Calculated properties

| Compound | Symmetry | System | Method | Computed smallest valence-to-conduction band gap at the same k-point [eV] | experimental value |
|---|---|---|---|---|---|
| ordered Si0.75Ge0.25O2 | Pmmm | uniaxial strain ∥ [100]: +1% | PBE0@PBE | 6.764 | - |
| W3MoSe5Te3 | P3m1 | - | rev-vdW-DF2 | 0.153 | - |
| delta-CsPbI3 | Pnma | - | PBE | 2.519 | - |
| ordered W0.5Mo0.5Se1.5Te0.5 | P3m1 | uniaxial strain ∥ [1-100]: -4.5% | PBE | 1.087 | - |
| Ga5AlAs6 | P3m1 | +2.4% biaxial strain in the (0001) plane, other dimensions held | HSE06@PBE | 0.838 | - |
| ramsdellite MnO2 | Pnma | -3% biaxial strain in the (001) plane | PBE+U | 1.849 | unstrained MnO2 (β, P42/mnm): band gap = 0.26 eV |
| InGa2Al3P6 | Pm | (010) plane strained biaxially by +1% | PBEsol+D3 | 1.335 | - |
| Al2PAs | R3m | +0.5% biaxial strain in the (0001) plane | GW (G0W0@PBE) | 2.961 | - |
| ScInO3 | P63/mmc | - | HSEsol | 3.599 | - |
| AlSc2N3 | Immm | - | PBE | 1.624 | - |
| Zr2TiO6 | P-3m1 | - | LAK | 2.580 | - |
| anatase-type ZrO2 | - | - | GW (G0W0@PBE) | 5.852 | ZrO2 (monoclinic, P21/c): smallest direct gap = 5.3 eV (electron energy loss spectroscopy) |
| Ca2TiSnO6 | Fm-3m | on the lattice of Sr2TiSnO6 | PBE | 3.104 | - |
| ordered W0.5Mo0.5S1.5Se0.5 | P3m1 | at 1 GPa | PBE0@PBE | 2.985 | - |
| Na3AsP2H18 | P-3m1 | (10-10) plane strained biaxially by +1.5% | HSE06 | 1.457 | - |
| h-BN | - | - | GW (G0W0@PBE) | 4.967 | BN (hexagonal (layered), P63/mmc): smallest direct gap = 6.42 eV (film, 300 K, photocurrent excitation spectroscopy) |
| ordered Zr0.5Hf0.5SSe | - | two-dimensional structure | HSE06@PBE | 1.712 | - |
| K4GaTaCl12 | R-3m | using the K4InTaCl12 cell parameters | PBEsol | 1.490 | - |
| ordered WSe1.25Te0.75 | P3m1 | - | r2SCAN | 1.043 | - |
| α-cristobalite AlPO4 | - | - | HSEsol | 7.255 | - |
| CsBC7 | Amm2 | - | PW91 | 0.475 | - |
| AlInO3 | R-3c | (0001) plane strained biaxially by +2% | PW91 | 1.672 | - |
| wurtzite ZnO | - | - | LDA | 0.662 | band gap = 3.4 eV (0 K) |
| Ba2Cd2BiAsF2 | P4mm | (001) plane strained biaxially by +1% | HSE06@PBE | 0.966 | - |
| ordered GaP0.5As0.5 | P-4m2 | (100) plane strained biaxially by +1% | HSE06@PBE | 1.752 | GaP0.5As0.5 (alloy, F-43m): smallest direct gap = 2.04 eV (polycrystal, 1e+17 carriers per cm³, 300 K, electroreflectance) |
| NaMgSb | P4/nmm | - | HSE06@PBE | 1.711 | - |
| BaAg2ZrTe4 | Cmm2 | uniaxial strain ∥ [010]: +1% | B3LYP | 2.704 | - |
| Ge2SSe | Pmn21 | - | GW (G0W0@PBE) | 1.424 | Ge2SSe (alloy, Pnma): smallest direct gap = 1.38 eV (polarised absorption and photoreflectance) |
| PbO | - | two-dimensional structure, in-plane strain: +1%, biaxial | GLLB-SC | 5.119 | - |
| GeSi2O6 | C222 | -2.4% biaxial strain in the (001) plane | r2SCAN | 5.236 | - |
| InTe | - | two-dimensional structure | HSE06 | 2.460 | - |
| In4YB3N8 | P3m1 | - | HSE06 | 1.147 | - |